- orthorhombic Ge2PtZr(100) [#31], 4.1 Å film: DFT-PBE work function 4.50 eV
- RuCoNiGe6 [Imm2], (110) surface, 6.6 Å film: r²SCAN+rVV10 work function 4.88 eV
- orthorhombic copper monoselenide [#59], two-dimensional structure, 4 layers: r²SCAN+rVV10 work function 5.14 eV
- MoS4Ta, two-dimensional structure: DFT-PBEsol work function 6.01 eV
- orthorhombic GeSiZr2(100) [#31], 3.8 Å film: DFT-PBEsol work function 3.94 eV
- tetragonal CNTi2(110) [#123], 8.5 Å film: PW91 work function 3.39 eV
- orthorhombic AsNbPTa(100) [#44], 5.0 Å film: DFT-PBEsol work function 4.71 eV
- tantalum mononitride, (10-10)-oriented slab, about 8 Å thick: DFT-PBEsol work function 4.38 eV
- copper gallium oxide, F substitutional on O (F(O)) (site 3 of 4) in a sheet, 6.25% F: DFT-PBEsol (remark: doubtful) work function 4.71 eV
- trigonal MoNb3W2(11-20) [#156], 6.8 Å film: DFT (LDA) work function 4.87 eV
- trigonal CTaV(11-20) [#156], 7.5 Å film: WC work function 3.18 eV
- CdI2-type ferrous bromide, two-dimensional structure, 1 layer: DFT (LDA) work function 5.39 eV
- orthorhombic CNNb2(100) [#44], 9.0 Å film: DFT-r2SCAN work function 4.01 eV
- orthorhombic HfO4V(010) [#65], 6.6 Å film: DFT-PBEsol work function 5.06 eV
- monoclinic Al2Ga(100) [#12], 21.1 Å film: rSCAN work function 4.19 eV
- orthorhombic HfSi4Ti(010) [#38], 5.4 Å film: DFT-PBEsol work function 4.56 eV
- rutile-type iridium dioxide(100), 11.3 Å film: r²SCAN+rVV10 work function 6.17 eV
- rhombohedral C2TaTi(10-10) [#166], 4.5 Å film: DFT-PBE work function 4.36 eV
- TaTiRu2 [P4/mmm], (110) surface, 8.7 Å film: DFT-PBEsol work function 4.67 eV
- NaTl-type LiZn(111), 7.1 Å film: DFT-PBE work function 2.90 eV
- Nb [Im-3m], (110) surface, 7.0 Å film: WC work function 4.97 eV; vs expt.: work function = 4.63 eV ((110) face)
- orthorhombic GePt2Si(100) [#31], 3.6 Å film: DFT-PBE work function 4.80 eV
- VNi2, (001) film, about 8 Å thick: DFT-PBE work function 4.89 eV
- tetragonal AsCeGaNi2(100) [#107], 8.1 Å film: DFT-PBEsol work function 4.02 eV